formula & symmetry & system & method & remark & theoretical energy band gap [eV] & observed \\
\hline
Sc4Co2Sn5 & C2/m & - & hybrid DFT (HSE06) & - & 0.00 & - \\
InAg$_{2}$SbSe$_{4}$ & Cccm & - & hybrid DFT (HSE06) & - & 0.00 & - \\
Cs$_{2}$MnF$_{6}$ (cesium hexafluoromanganate(IV)) & P$\bar{3}$m1 & ε$_{biax}$ = +1% in the (0001) plane & B1WC & - & 4.99 & - \\
AuAg$_{2}$KS$_{2}$ & C2/c & - & r²SCANh & - & 2.37 & - \\
Cu$_{12}$AgNiGe$_{2}$ & Imm2 & ε$_{biax}$ = -3.6% in the (001) plane & N12 & - & 0.00 & - \\
CoGe$_{2}$ (cobalt digermanide) & C2/m & ε$_{biax}$ = +3% in the (001) plane & HISS & - & 0.00 & unstrained CoGe2 (phase not stated): band gap = 0 eV (metallic, no gap) \\
VCo4Al3 & P4/mmm & - & HISS & doubtful: the cell isn't fully relaxed & 0.00 & - \\
C$_{8}$H$_{32}$N$_{4}$O$_{16}$P$_{4}$ & I$\bar{4}$ & - & HSE06+D3(BJ) & - & 7.42 & - \\
Cs3SO4H & P-43m & on the lattice of Cs3SO4F & DFT (r2SCAN) & - & 3.06 & - \\
CrAlF6 & P4/mmm & P4/mmm order with 67% unlike pairs & HISS & - & 6.07 & - \\
MnS6F2 & C2/m & -3.6% biaxial strain in the (010) plane, other dimensions held & M11 & - & 7.01 & - \\
HfZr2VN4 & C2 & spins ferromagnetic & hybrid DFT (HSE06) & - & 0.00 & - \\
Ge$_{5}$Si$_{5}$C$_{2}$ & Cm & +0.8% uniaxial strain parallel to [010] & GFN1-xTB (tight binding) & - & 0.00 & - \\
CdHg3Te4 & Pmn21 & - & DFT (r2SCAN) & - & 0.00 & - \\
Au$_{2}$MnLi & Fm$\bar{3}$m & moments aligned ↑↑↓↓ & DFT (LDA) & - & 0.00 & - \\
Xe (xenon) & P6$_{3}$/mmc & under 1.5 GPa pressure & HSEsol & - & 7.30 & Xe (solid, Fm-3m) at ambient pressure: band gap = 9.3 eV (55 K) \\
Ni$_{3}$Au$_{7}$ & C2/m & - & N12 & - & 0.00 & - \\
Ni3Se & Cmcm & on the lattice of Pd3Se & DFT (PBEsol) & - & 0.00 & - \\
CsPbIBr$_{2}$ (cesium lead iodide dibromide) & Cmc2$_{1}$ & - & PBE0 & - & 4.27 & - \\
PtRu & P4/mmm & - & hybrid DFT (HSE06) & - & 0.00 & - \\
molybdenum(VI) oxide-II & P2$_{1}$/m & ε$_{biax}$ = -1% in the (001) plane & MS-B86bl & - & 1.96 & unstrained MoO3 (orthorhombic alpha-MoO3, Pnma): band gap = 3.2 eV \\
C$_{4}$H$_{8}$I$_{4}$Sn & P$\bar{4}$2$_{1}$c & ε$_{biax}$ = +0.5% in the (110) plane & DD-r²SCANH & - & 5.62 & - \\
Ag2TeBr6 & R-3 & R-3 order with 33% unlike pairs & rev-vdW-DF2 & - & 0.00 & - \\
Zr$_{4}$C$_{2}$AsSe & P$\bar{6}$m2 & in the Ti$_{4}$C$_{2}$AsSe lattice & hybrid DFT (HSE06) & - & 0.00 & - \\